Crystal & Space group & Case & Theory & Remark & Result & measured \\
\hline
MnPt2Se6 & - & neutral Pt vacancy in a sheet, 27-atom cell & r2SCAN+rVV10 & doubtful & valence band maximum below the vacuum level 5.42 eV & - \\
BaCu4As2 & R-3m & neutral Ba vacancy, 28-atom cell, from the pure elements & DFT-LDA & doubtful: it includes the strain energy of another functional's geometry & energy of formation 3.46 eV & - \\
D03 Fe$_{3}$Ge & - & Ag replacing Fe (next to 8 Fe), site fraction 1/24 & DFT (r2SCAN) & - & electronic DOS in a window of about ±0.4 eV centered on the Fermi energy 0.721 states/eV per atom; degree of spin polarisation around E$_{F}$ -45.54 %; net μ$_{spin}$ per cell 51.94 Bohr magnetons; max. atomic spin moment m$_{s}$ 2.628 Bohr magnetons & - \\
NaCuF$_{3}$ & Pnma & (100) surface, 8.3 Å thick film & r2SCAN+D3(BJ) & - & max. atomic spin moment m$_{s}$ 0.780 Bohr magnetons & - \\
ordered GaP$_{0.25}$As$_{0.75}$ & Pm & - & hybrid DFT (HSE06) & - & computed maximum gap around the Fermi energy 1.723 eV; computed energy gap between occupied and unoccupied states 1.723 eV & GaP0.25As0.75 (alloy, F-43m): band gap = 1.72 eV (film, photoluminescence) \\
NiCu$_{4}$Al$_{2}$ & R3m & - & MACE-MPA-0 (machine-learned potential) & - & B$_{0}$ 124 GPa & - \\
Rb$_{2}$NaCrCl$_{6}$ & Fm$\bar{3}$m & Ti replacing Cr, site fraction 1/4 & PET-OMat-S+D3(BJ) (machine-learned potential) & - & substitution energy E$_{sub}$ -2.05 eV & - \\
LaRh$_{4}$Ge$_{2}$ & P4$_{2}$/mnm & - & PET-OMAD-S (machine-learned potential) & - & G$_{VRH}$ 61.23 GPa; Hill-averaged Young's modulus 163.4 GPa; elastic stiffness constant C$_{11}$ 216.3 GPa; elastic stiffness constant C$_{12}$ 148.0 GPa; elastic stiffness constant C$_{13}$ 124.5 GPa; elastic stiffness constant C$_{33}$ 256.4 GPa & - \\
VMo$_{2}$ & Cmcm & (010) surface, 13.0 Å thick film & hybrid DFT (HSE06) & doubtful: it includes the strain energy of another functional's geometry & surface energy σ 3.31 J m⁻² & - \\
Co3Pt2Ni4 & - & (100) film, about 11 Å thick (on the ordered crystal's own axes), with Cu for the outermost Ni & hybrid DFT (HSE06) & - & computed band gap 0.00 eV & - \\
Ca$_{3}$Pd$_{2}$Au$_{7}$ & C2/m & Zr replacing Ca (20-fold site), site fraction 1/9 & vdW-DF-C09 & - & electronic DOS in a window of about ±0.4 eV centered on the Fermi energy 0.454 states/eV per atom & - \\
Ta$_{3}$VS$_{10}$ & Pm & - & DFT-LDA & doubtful: it includes the strain energy of another functional's geometry & enthalpy of formation -0.70 eV/atom & - \\